Simulation summary

At the SevenNet-0 (machine-learned potential) level, the (001) face of Ni3Ga4 intermetallic in C2/m (9.1 Å film) shows a surface energy of 1.08 J/m2.
At the B3LYP level, SnSe2O6 in P21/c shows a theoretical band gap of 5.08 eV.
According to GGA-PBE, the (100) face of hafnium titanium oxide HfTiO4 in C2/m (15.4 Å film) has an ionization energy of 6.03 eV.
According to MACE-MPA-0 (machine-learned potential), a neutral Cd vacancy (site 6 of 6) in Cd6SSe5 in P3m1 (36-atom cell, from the pure elements) has a formation energy of 2.51 eV.
According to r²SCAN, C15 Mo2Zr has a density of states within about 0.4 eV of the Fermi level of 0.570 states/eV per atom.
According to AM05, CsSi in Cmcm (remark: doubtful: it includes the strain energy of another functional's geometry) has a formation energy of 0.10 eV/atom.
At the HSEsol level, the (001) surface of YSc2N3 in Immm (4.9 Å film) shows a theoretical band gap of 0.00 eV.
According to LDA, the (001) face of lanthanum yttrium oxide LaYO3 in C2/m (5.7 Å film) has an electron affinity of 1.89 eV.
At the r2SCAN+D4 level, the (110) face of magnesium zinc oxide MgZnO2 in P4/mmm (12.7 Å film) shows a theoretical smallest direct gap of 3.473 eV. In experiments on MgZnO2 (alloy, P63mc), the band gap is 4.5 eV (film).
At the rev-vdW-DF2 level, an atomically thin sheet of PbBrI in R3m (3 layers) shows a theoretical band gap of 2.29 eV.
At the GGA-PBE level, the cadmium mercury selenide Cd3HgSe4 in Pm shows a mean distance from Se to its 4 nearest neighbours of 2.688 Å.
According to LDA, an Al4N3P(11-20) slab in P3m1 (4.9 Å film) has a surface energy of 1.61 J/m2.
At the GGA-PBEsol level, a neutral Nb interstitial in NbZrO4 in P-4m2 (under -2.4% of biaxial strain in the (001) plane, 24-atom cell) shows a largest shift of a host atom of 0.306 Å.
According to PBE0, the indium gallium antimonide InGa3Sb4 in R3m has a theoretical smallest direct gap of 0.632 eV. As measured, Ga0.75In0.25Sb (alloy, F-43m) has a band gap of 0.5 eV (polycrystal, 300 K, electrical and optical).
According to GGA-PBEsol, S substituting for P in LiCu2P2 in I4/mmm (25% S) has a density of states within about 0.4 eV of the Fermi level of 0.214 states/eV per atom.
At the GGA-PBEsol level, a neutral missing W atom in tetragonal WSi2 in I4/mmm (under -0.5% of biaxial strain in the (001) plane, 27-atom cell) shows a density of states within about 0.4 eV of the Fermi level of 0.166 states/eV per atom.